Calculated properties

We ran GGA-PBE on a neutral O vacancy (next to 1 Si and 1 Ti) in TiSi2O6 (C222) (36-atom cell, from the pure elements) (remark: doubtful) and found that its ΔE_f is 5.5 eV. We ran r²SCAN+rVV10 on C (R-3m) and found that its atomic volume is 9 Å³ per atom. In the lab, C (Fd-3m) shows a volume of 5.67 Å³/atom (303 K, diffraction). When a neutral vacancy on the oxygen sublattice (site 2 of 3) in ordered Sn0.25Ge0.75O2 (Cmmm, no. 65) (24 atoms per supercell) is calculated with GGA-PBE, the average outward movement of the atoms coordinating the defect site is 0.013 Å and the maximum host-atom displacement is 0.163 Å. We ran GGA-PBE on a (010) slab of Ag2PdO2 (Immm, no. 71) (slab thickness = 6.8 Å) and found that its calculated VBM–CBM gap is 0.0 eV. When InGa2AlP4 (Amm2, no. 38) is calculated with SCAN, the m_h* (harmonic average over directions) is 0.262 mₑ. We ran GGA-PBE on a sheet of Ge4SSe2Te and found that its average distance from each atom to its closest neighbor is 2.532 Å, its vertical height h between the lowest and highest atoms is 2.856 Å, its cell parameter a is 3.991 Å, its lattice constant b is 8.622 Å and its mean bond length at the Ge site for 5-fold coordination is 2.877 Å. We ran GGA-PBEsol on a neutral In vacancy (10-fold site) in InTe (I4/mcm) (32-atom cell) and found that its average outward movement of the atoms coordinating the defect site is -0.048 Å and its maximum host-atom displacement is 0.328 Å. When a (001) slab of LaNbO4 (I41/a, no. 88) (slab thickness = 8.8 Å) is calculated with rev-vdW-DF2 (remark: doubtful: it includes the strain energy of another functional's geometry), the specific surface energy is 0.9 J/m^2. We ran PBE+D3 on a 2D sheet of InGaSSe (P3m1, no. 156) (2-layer-thick film) and found that its calculated smallest valence-to-conduction band gap at the same k-point is 1.119 eV. When Hf2ZrS6 (P-31m, no. 162) is calculated with PBE+D3(BJ), the cell parameter a is 6.252 Å, the c-axis length is 5.742 Å, the theoretical density is 5.471 g/cc, the average distance from each atom to its closest neighbor is 2.538 Å and the average spacing between neighboring layers is 5.742 Å. When a (11-20) slab of Sr2N (R-3m, no. 166) (slab thickness = 5.7 Å) is calculated with GGA-PBEsol, the specific surface energy is 0.7 J/m^2. When an indium substitutional on magnesium in MgNi2Ga (Fm-3m, no. 225) (substitution level 1/8) is calculated with GGA-PBEsol, the density of electronic states g(E) within roughly 0.4 eV on either side of the Fermi level is 0.570 states/eV per atom. When a neutral vacancy on the sulfur sublattice (next to 3 Cd and 1 Zn) in ordered Cd0.5Zn0.5S (P3m1, no. 156) (36 atoms per supercell) is calculated with HSEsol, the calculated widest gap in the density of states around E_F is 2.801 eV and the calculated occupied-unoccupied gap is 2.801 eV. We ran GGA-PBEsol on a neutral Na vacancy (site 3 of 3) in Na2IrO3 (C2/m) (36-atom cell, from the pure elements) and found that its ΔE_f is 1.9 eV. When a neutral vacancy on the cesium sublattice in CsKHCl (P4mm, no. 99) (32 atoms per supercell) is calculated with PBEsol+D3(BJ), the total magnetization of the cell is 1 Bohr magnetons and the largest atomic spin magnetic moment is 0.155 Bohr magnetons. When ordered Zr0.5Ti0.5O2 (I-4m2, no. 119) is calculated with GGA-PBE, the calculated VBM–CBM gap is 2.2 eV. Experiment gives Zr0.5Ti0.5O2 (alloy, Pbcn) a band gap of 3.65 eV (diffuse reflectance at room temperature).